Computed values

HSE06 hybrid DFT gives Zr4CN3 in Pm a V/N of 14 Å^3/atom.

HSE06 hybrid DFT gives MnRhBi in F-43m a V/N of 21 Å^3/atom.

r2SCAN+D3(BJ) predicts that HfSnS2Se2 in P-3m1 (-1% biaxial strain in the (0001) plane) has a V/N of 24 Å^3/atom.

MS-B86bl gives 2H delafossite cuprous aluminate (-1.5% [1-100] uniaxial strain) a V/N of 10 Å^3/atom. Experiment gives unstrained CuAlO2 (P63/mmc) a volume of 9.99 Å³/atom (diffraction).

DFT (PBEsol) predicts that B2 CoFe in Pm-3m has a V/N of 11 Å^3/atom. In experiments on CoFe (Pm-3m), the volume is 11.66 Å³/atom (diffraction).

BLYP gives ZnLaSbN in R3m, no. 160 a V/N of 25 Å^3/atom.

r2SCAN+D3(BJ) predicts that CeNI in P4/nmm, no. 129 has a V/N of 25 Å^3/atom.

OFR2 predicts that Ni$_{5}$Fe in P-6m2, no. 187 has a V/N of 11 Å^3/atom.

PET-OMat-S (machine-learned potential) predicts that Al$_{4}$InAs$_{4}$Sb in R3m, no. 160 has a V/N of 26 Å^3/atom.

DFT-LDA gives Mg6SnPbNF in F-43m a V/N of 17 Å^3/atom.

r2SCAN meta-GGA gives HgPb$_{3}$Te$_{4}$ in C2/m, no. 12 a V/N of 33 Å^3/atom.

DFT-LDA gives SiGeCl4 in Pmn21 a V/N of 26 Å^3/atom.

HSE06 hybrid DFT gives YMg$_{2}$ in P6/mmm, no. 191 a V/N of 27 Å^3/atom. Measurements on YMg2 (P63/mmc) find a volume of 25.65 Å³/atom (diffraction).

r2SCAN meta-GGA predicts that ZnBe$_{3}$Se$_{4}$ in P-43m, no. 215 (biaxially strained by +1.5% in the (110) plane) has a V/N of 19 Å^3/atom.

WC gives InSiCN in P3m1 a V/N of 13 Å^3/atom.

r2SCAN meta-GGA predicts that Pt$_{2}$Ta in Immm, no. 71 has a V/N of 16 Å^3/atom. Measurements on Pt2Ta (Cmcm) find a volume of 15.90 Å³/atom (diffraction).

r2SCAN meta-GGA gives In3GaSbPAs2 in Cm a V/N of 28 Å^3/atom.

r2SCAN meta-GGA predicts that InY2Ag in P4/mmm has a V/N of 25 Å^3/atom.

DFT (PBEsol) predicts that Pd$_{2}$La$_{2}$Si in Immm, no. 71 has a V/N of 22 Å^3/atom.

r2SCAN meta-GGA predicts that Ge$_{4}$Si in C2/m, no. 12 has a V/N of 22 Å^3/atom.

BEEF-vdW predicts that CuZr$_{2}$Hf in P4/mmm, no. 123 has a V/N of 20 Å^3/atom.

rMS-RPBEl gives Hf$_{2}$Sb in I4/mmm, no. 139 a V/N of 21 Å^3/atom.

optPBE-vdW gives Ti$_{4}$Sc$_{2}$C$_{3}$ in C2/m, no. 12 a V/N of 15 Å^3/atom.

HSE06 hybrid DFT gives Cr$_{3}$Ta$_{4}$ in I4/mmm, no. 139 a V/N of 15 Å^3/atom.